DFT results

Q: What does HSE06@PBE give for the point defect La_{Ba} (20-fold site) in orthorhombic Ba₂SiO₄ (1-in-8 replacement)?
A: The theoretical max. energy gap near EF is 5.463 eV, the theoretical E_LUMO − E_HOMO is 1.197 eV, the net magnetic moment of the simulation cell (spin only) is 1 μB and the maximum atom-resolved spin moment is 0.231 μB.

In experiments on undoped SiC (β (cubic, diamond-type), F-43m), the band gap is 2.2 eV.
Q: What does PBE+D3(BJ) give for the point defect P_{Si} in zinc-blende SiC (1-in-16 replacement)?
A: The theoretical max. energy gap near EF is 1.556 eV and the theoretical E_LUMO − E_HOMO is 0.000 eV.

Measurements on Si0.5Ge0.5 (alloy, amorphous) find an optical gap of 1.45 eV (film, hydrogenated a-Si,Ge:H, about 50 at.% Ge, glow discharge, Tauc plot).
Task: estimate the LDA result for the point defect Sb_{Ge} (site 3 of 3) in SiGe [C2/m, No. 12] (x_Sb = 8.33%).
Answer: theoretical max. energy gap near EF 0.463 eV and theoretical E_LUMO − E_HOMO 0.000 eV

Task: estimate the r²SCAN result for the point defect As_{S} (next to 1 Cd and 3 Hg) in CdHgS₂ [R3m, No. 160] (1-in-14 replacement).
Answer: theoretical max. energy gap near EF 0.437 eV and theoretical E_LUMO − E_HOMO 0.000 eV

When GaP0.75As0.25 (alloy, F-43m) is measured, the band gap is 2.12 eV (300 K, indirect, single-crystal epitaxial film, optical measurement).
Task: estimate the PBEsol0 result for the point defect V_{Ga}⁰ (next to 4 P) in Ga₄P₃As [Amm2, No. 38] (calculated in a cell of 32 atoms) (remark: doubtful).
Answer: theoretical max. energy gap near EF 1.440 eV and net magnetic moment of the simulation cell (spin only) 1 μB

Q: What does r²SCAN give for HfZrGe₂O₈ [I-4, No. 82]?
A: The theoretical max. energy gap near EF is 4.724 eV and the theoretical E_LUMO − E_HOMO is 4.724 eV.

Task: estimate the LDA result for a sheet of AlN.
Answer: theoretical max. energy gap near EF 2.925 eV and theoretical E_LUMO − E_HOMO 2.925 eV

Task: estimate the PBE0 result for the point defect V_{S}⁰ (site 1 of 2) in Li₃BS₃ [Pnma, No. 62] (calculated in a cell of 28 atoms).
Answer: theoretical max. energy gap near EF 3.387 eV and theoretical E_LUMO − E_HOMO 3.387 eV

Q: What does r²SCAN give for the point defect Znᵢ⁰ in MgHg₂Zn₃S₆ [Cm, No. 8] (calculated in a cell of 24 atoms)?
A: The theoretical max. energy gap near EF is 1.141 eV and the theoretical E_LUMO − E_HOMO is 1.141 eV.

Task: estimate the HSEsol result for phenacite-type Ge₃N₄.
Answer: theoretical max. energy gap near EF 3.895 eV and theoretical E_LUMO − E_HOMO 3.895 eV

Experiment gives undoped LiTaO3 (R3c) a band gap of 4.7 eV.
Task: estimate the rSCAN result for Pb substituting for Li in ferroelectric LiTaO3 [R3c] (1 in 8).
Answer: theoretical max. energy gap near EF 2.746 eV and theoretical E_LUMO − E_HOMO 0.000 eV

Task: estimate the PBEsol0 result for the point defect N_{O} (3-fold site) in MgV₂O₆ [C2/m, No. 12] (x_N = 16.7%) (remark: doubtful).
Answer: theoretical max. energy gap near EF 3.178 eV

Q: What does LDA give for LaScTa₂O₈ [P1, No. 1]?
A: The theoretical max. energy gap near EF is 3.323 eV and the theoretical E_LUMO − E_HOMO is 3.323 eV.

Q: What does r²SCAN give for the point defect V_{Mg}⁰ in cubic perovskite KMgF₃ (calculated in a cell of 40 atoms)?
A: The theoretical max. energy gap near EF is 8.279 eV and the theoretical E_LUMO − E_HOMO is 0.000 eV.

Measurements on undoped BiSI (Pnma) find a band gap of 1.63 eV (band-edge photoluminescence peak at room temperature).
Q: What does LAK give for the point defect V_{Bi}⁰ in demicheleite-(I) (BiSI) (calculated in a cell of 24 atoms)?
A: The theoretical max. energy gap near EF is 0.712 eV and the theoretical E_LUMO − E_HOMO is 0.555 eV.

Q: What does HSE06 give for the point defect Snᵢ⁰ in SnGe₄SeTe₄ [Cm, No. 8] (calculated in a cell of 30 atoms)?
A: The theoretical max. energy gap near EF is 0.302 eV and the theoretical E_LUMO − E_HOMO is 0.302 eV.